zincblende aluminium phosphide [F-43m, No. 216]
functional: PBEsol
volume per atom: 20.4 Å³/atom

BiNbTe3Se [Pmn21, No. 31]
functional: PBE+D3(BJ)
volume per atom: 28.9 Å³/atom

Co9Ag2Cu [Pm, No. 6]
functional: PBEsol
volume per atom: 11.6 Å³/atom

ZrPtSi [Pnma, No. 62]
functional: PBEsol
volume per atom: 16.0 Å³/atom
experimental value: volume = 16.17 Å³/atom (295 K, diffraction)

LiBaPdH3 [P63/mmc, No. 194]
functional: WC
volume per atom: 14.2 Å³/atom

Ge3Si5 [Pm, No. 6]
functional: LDA
volume per atom: 20.6 Å³/atom

Mo2Sn2S5Se3 [Cm, No. 8]
functional: r2SCAN+rVV10
volume per atom: 22.8 Å³/atom

CoPd [P-6m2, No. 187]
functional: PET-OMat-S (machine-learned potential)
volume per atom: 13.4 Å³/atom

RbLi2H3 [P-3m1, No. 164]
functional: MACE-MPA-0 (machine-learned potential)
volume per atom: 13.1 Å³/atom

Sr2Ag2AsPb [P-6m2, No. 187]
functional: PBE+D3(BJ)
volume per atom: 27.5 Å³/atom

Zn2PBr [P3m1, No. 156]
functional: PBE+D3(BJ)
volume per atom: 23.2 Å³/atom

GeSiS3O [P1]
functional: PBEsol
volume per atom: 21.0 Å³/atom

brucite-type H2FeO2
functional: r2SCAN+rVV10
volume per atom: 8.0 Å³/atom
experimental value: H2FeO2 (Cmcm): volume = 7.45 Å³/atom (diffraction)

NaGe2N3 [Cmc21, No. 36]
functional: PET-OMat-S (machine-learned potential)
volume per atom: 12.6 Å³/atom

LiAgPdH2 [Cmcm, No. 63]
functional: PET-MAD-S 1.6 (machine-learned potential)
volume per atom: 10.8 Å³/atom

InAlN2 [P3m1]
functional: PET-OMAD-S (machine-learned potential)
volume per atom: 12.9 Å³/atom